Q: What does optB86b-vdW give for a (110)-cut slab of TiRuRhZn (thickness of about 8 Å, with substitution of the outermost Rh by Ni) (remark: doubtful)?
A: The electronic DOS in a window of about ±0.2 eV centered on the Fermi energy is 0.655 states/eV per atom.

Task: estimate the TM result for Na incorporated on the Ca sublattice (NaCa) in CaRhAl5 [P4/mmm, #123] (1 out of 4) (remark: doubtful: it includes the strain energy of another functional's geometry).
Answer: ΔE_sub 1.58 eV

Q: What does r²SCAN give for Ir incorporated on the Co sublattice (IrCo) (13-fold site) in Ti3Co2 [P4/mmm, #123] (1 out of 16)?
A: The electronic DOS in a window of about ±0.4 eV centered on the Fermi energy is 0.786 states/eV per atom, the electron spin polarization in an energy window around EF is 34.31 % and the maximum local spin moment is 1.403 μ_B.

Task: estimate the r²SCAN result for YLuS3 (110) [Cmcm, #63] (film thickness 7.1 Å).
Answer: EA 3.97 eV

Q: What does HSE give for InGa4PAs4 (11-20) [R3m, #160] (film thickness 4.0 Å)?
A: The theoretical Eg is 2.29 eV.

Q: What does r²SCAN give for the (100) surface of Sc2CoSi2 [P4/mbm] (9.1 Å film)?
A: The electron work function is 3.47 eV.

Q: What does GGA-PBEsol give for Se incorporated on the C sublattice (SeC) in Ti2GaC MAX phase [P63/mmc, #194] (1 out of 8)?
A: The ΔE_sub is 1.97 eV.

Task: estimate the r²SCAN result for a (001)-cut slab of RbNaMgO2 (~9 Å thick, indexed on the ordered crystal's axes, outermost Rb replaced by Cs).
Answer: valence band maximum below the vacuum level 3.21 eV

Q: What does HSE give for a (010) film of Ni5Si (about 11 Å thick) (remark: doubtful)?
A: The electron work function is 4.06 eV.

Q: What does r²SCAN give for Cd2Hg2SSe3 (11-20) [P3m1, #156] (film thickness 6.4 Å)?
A: The nearest-neighbor distance averaged over all atoms is 2.554 angstrom, the slab thickness d between the centres of the outermost atoms is 4.720 angstrom and the closest atom–atom distance is 2.436 angstrom.

Q: What does optB88-vdW give for As incorporated on the N sublattice (AsN) (next to 2 Si and 2 Sn) in Sn3GeSi2N8 [R3m, #160] (1 out of 16) (remark: doubtful: it includes the strain energy of another functional's geometry)?
A: The ΔE_sub is 2.74 eV.

Task: estimate the r²SCAN result for Ba2Pd3As3 [Immm].
Answer: unit-cell parameter a 4.462 angstrom, cell length b 4.519 angstrom and c-axis lattice parameter 36.20 angstrom

Task: estimate the PET-OMat-S (machine-learned potential) result for MgYCuP2 (11-20) [P3m1, #156] (film thickness 4.0 Å).
Answer: surface energy γ 0.87 J/m²

Q: What does GGA-PBEsol give for Ti incorporated on the Y sublattice (TiY) in SrYF5 [C2/c, #15] (1 out of 4) (remark: doubtful: two programs disagree under PBEsol)?
A: The ΔE_sub is 3.75 eV.

Experimentally, Ni3Se4 (C2/m) has a volume of 16.79 Å³/atom (diffraction).
Task: estimate the r²SCAN result for wilkmanite (Ni3Se4) [C2/m].
Answer: average volume per atom 16.6 A^3/atom

Q: What does TM give for Pd8Si2S (110) [C2/m, #12] (film thickness 11.5 Å)?
A: The electronic DOS in a window of about ±0.2 eV centered on the Fermi energy is 0.476 states/eV per atom.

Q: What does TASK give for Ge substituting for Si (site 1 of 2) in NbTi2Si2C5 [P3m1] (1 in 8)?
A: The electronic DOS in a window of about ±0.4 eV centered on the Fermi energy is 0.295 states/eV per atom.

Q: What does OFR2 give for BaSrCo3O5 [Imm2, #44] (remark: doubtful: it includes the strain energy of another functional's geometry)?
A: The ΔE_mix vs. Immm Sr2Co3O5 and Immm Ba2Co3O5 is 12.10 meV/atom.

Q: What does HSE give for BaSrCa6Se8 [Imm2, #44]?
A: The ΔE_mix vs. Imma BaCa3Se4 and Imma SrCa3Se4 is 3.784 meV/atom.

Q: What does WC give for HfSn2SiO8 [Immm, #71] (remark: doubtful: it includes the strain energy of another functional's geometry)?
A: The heat of formation is -2.30 eV/atom.

Q: What does r2SCAN+SOC give for a neutral Au-site vacancy (VAu) in BaAu3Ga2 [P6/mmm, #191] (supercell size: 36 atoms)?
A: The electronic DOS in a window of about ±0.4 eV centered on the Fermi energy is 0.426 states/eV per atom.

Q: What does PET-MAD-S 1.6 (machine-learned potential) give for Zr3Ag5 [P4/mmm, #123] (remark: doubtful: it relaxed to a cell whose proportions differ from the given one's by over 8%)?
A: The lowest zone-center optical phonon frequency (negative if imaginary) is 62.55 1/cm.

Task: estimate the r²SCAN result for As incorporated on the Se sublattice (AsSe) in Cu2HgSnSeTe3 [Cm, #8] (1 out of 4).
Answer: ΔE_sub 0.77 eV

Task: estimate the GGA-PBEsol result for ZrCrTa2C4 [C2/m, #12] (remark: doubtful: it relaxed to a cell whose proportions differ from the given one's by over 8%).
Answer: magnetic moment 0.24 μB/atom